First-principles data

Within r²SCAN, orthorhombic RuAlO4 (Pnc2, no. 30) is found to have a formation energy of -2.0 eV per atom.
Within r2SCAN+U, ZrVF6 (Imma) is found to have a formation energy of -3.6 eV per atom.
cubic ZnCuNi2 (Fm-3m, no. 225) was studied in r²SCAN, where its formation energy equals -0.1 eV per atom.
Within r²SCAN, tetragonal ZrScLiO4 (P4322, no. 95) is found to have a formation energy of -3.4 eV per atom.
Within r²SCAN, LiLuSn (P63mc) is found to have a formation energy of -0.7 eV per atom.
Within r²SCAN, Na3MgNbO5 (P-1) is found to have a formation energy of -2.5 eV per atom.
monoclinic MgSiTe3 (C2/m, no. 12) was studied in r2SCAN+rVV10, where its formation energy equals -0.4 eV per atom.
Experimentally, MoTe2 (P21/m) has a formation enthalpy of -84 kJ/mol (powder, 298.15 K, quoted from O'Hare and Hope). 2H-MoTe2 (P63/mmc, no. 194) was studied in r2SCAN+rVV10, where its formation energy equals -0.3 eV per atom.
Within r²SCAN, trigonal TlB2F7 (P31, no. 144) is found to have a formation energy of -2.9 eV per atom.
NaMnSi2O6 (C2/c) was studied in r2SCAN+U+rVV10, where its formation energy equals -2.7 eV per atom.
Cs4RbAu5 (P4/m) was studied in GGA-PBE, where its formation energy equals -0.3 eV per atom.
triclinic NiSe2I2Br4 (P-1, no. 2) was studied in r2SCAN+rVV10, where its formation energy equals -0.2 eV per atom.